Simulation summary

With r²SCAN, we obtain for the point defect V(Ge)⁰ (next to 2 Ge and 2 Si) in Ge1 Si1 [I-4m2] (30-atom simulation cell, Si-rich chemical potentials) a formation energy of 3.52 eV.
Calculations on the point defect Zr(Sc) in O4 Sc1 Ta1 [C2/c] (1/4 substitution) with r²SCAN yield a substitution energy of 1.55 eV.
Calculations on rock-salt TaC [Fm-3m] with AM05 yield a density of states within about 0.4 eV of the Fermi level of 0.308 states/eV per atom.
Calculations on the point defect V(Be)⁰ (site 1 of 5) in Be5 O4 S1 [R3m] (40-atom supercell) with GGA-PBEsol yield a calculated widest gap near the Fermi level of 1.377 eV and a calculated gap between filled and empty levels of 0.000 eV.
With GGA-PBE, we obtain for a (110)-oriented Pb1 Sn1 Te2 surface [P4/mmm] (19.4-Å-thick slab) a calculated smallest direct gap of 0.663 eV.
Calculations on a (10-11)-oriented A-La2O3 surface (11.8-Å-thick slab) with GGA-PBEsol yield an ionization energy of 2.20 eV.
Calculations on a (001)-oriented Ag2 Ba1 S4 Sn1 surface [I222] (12.5-Å-thick slab) with GGA-PBE yield a calculated band gap of 0.86 eV. In the lab, bulk Ag2 Ba1 S4 Sn1 (orthorhombic, I222) shows a band gap of 1.77 eV (single crystal).
Calculations on Ga2Al3AsSb4 [Imm2] with PET-OMAD-S (machine-learned potential) yield an elastic Debye temperature of 271.0 K.
With SCAN, we obtain for a (110)-oriented chalcopyrite ZnSnAs2 surface (8.3-Å-thick slab) a calculated band gap of 0.59 eV. Experimentally, bulk ZnSnAs2 (I-42d) has a band gap of 0.7 eV.
Calculations on NaLiTaNbO6 [R3] with GGA-PBEsol yield a bulk modulus of 107 GPa.
With HSE06@PBE, we obtain for a (10-10)-oriented Al1 In1 O3 surface [P63/mmc] (8.5-Å-thick slab) a calculated smallest direct gap of 3.160 eV.
Calculations on a (100)-oriented perovskite BaZrS3 surface (10.6-Å-thick slab) with HSE06@PBE yield a calculated band gap of 2.13 eV. Measurements on bulk BaZrS3 (Pnma) find a band gap of 1.94 eV (powder).